ordered ZnS0.5Te0.5 (space group P-4m2), +3% biaxial strain in the (001) plane by Stillinger-Weber (force field) => volume 24.8 Å³/atom
OsO2 (space group P42/mnm), -1.5% biaxial strain in the (110) plane by PET-OMat-S (machine-learned potential) => volume 10.7 Å³/atom; vs experimental value: unstrained OsO2 (P42/mnm): volume = 10.75 Å³/atom (diffraction)
rock-salt SrS by PBEsol => volume 26.7 Å³/atom; vs experimental value: volume = 27.14 Å³/atom (diffraction)
ordered Al0.75In0.25N (space group Cm) by PBEsol => volume 11.6 Å³/atom
ordered Ga0.5Al0.5P (space group P3m1) by PBEsol => volume 20.3 Å³/atom
diamond-cubic Ge (space group Fd-3m) by PBEsol => volume 22.8 Å³/atom; vs experimental value: volume = 22.64 Å³/atom (298 K, diffraction)
delta-TiH2, +2% biaxial strain in the (001) plane by PBE => volume 7.2 Å³/atom; vs experimental value: unstrained TiH2 (Fm-3m): volume = 7.25 Å³/atom (diffraction)
zinc-blende ZnSe (space group F-43m), -2.4% uniaxial strain along [001] by PBEsol => volume 22.2 Å³/atom; vs experimental value: unstrained ZnSe (F-43m): volume = 22.55 Å³/atom (diffraction)